Calculated properties

Compound & Space group & Case & Theory & Atomic volume [Å³/atom] & experimental value \\
\hline
C$_{20}$H$_{8}$S$_{2}$ & P2$_{1}$/c, No. 14 & 3 GPa & r2SCAN+D3(BJ)-ATM & 9 & C20H8S2 (P21/c) at ambient pressure: volume 10.75 Å³/atom (173 K, diffraction) \\
SiO2 & P1 & - & r2SCAN & 17 & volume 14.74 Å³/atom (diffraction) \\